compound	space group	case	method	remark	electron affinity χ [eV]	experiment
trigonal GeSi3(11-20) slab	P3m1, no. 156	7.7 Å film, hydrogen-capped	DFT-PBEsol	-	3.2	-
FeCl3	-	sheet	DFT-PBEsol	not the ground state	6.7	-
MgO	-	(10-10) film, about 12 Å thick	WC	-	1.9	-
epsilon-Lu2S3(0001) slab	-	9.0 Å film	DFT-PBE	-	4.6	-
As2BaZn2	-	slab model of the (101) surface, about 8 Å thick (on the ordered crystal's own axes)	DFT-PBE	-	3.8	-
tetragonal CsLiO4Te(100) slab	I-4, no. 82	15.1 Å film	HSE06@PBE	-	3.7	-
Ga3P2Sb	P3m1	(11-20) surface, 6.0 Å film	DFT-PBEsol	-	4.9	-
orthorhombic S4SnTi(110) slab	Imma, no. 74	10.2 Å film	DFT-HSE06	-	5.2	-
trigonal C4PdPtRb4(11-20) slab	P-3m1, no. 164	5.3 Å film	PBE0@PBE	-	0.4	-
GeS	R3m	(11-20) surface, 11.3 Å film	DFT-PBEsol	-	4.1	GeS (Pnma): electron affinity = 4.11 eV (photoemission ionisation energy minus band gap)
monoclinic ClCuTe2	P21/c, no. 14	two-dimensional crystal, 2 layers	DFT (LDA)	-	4.7	-
monoclinic Ga5InP6(010) slab	Cm, no. 8	17.5 Å film	PBE+D3	-	4.2	-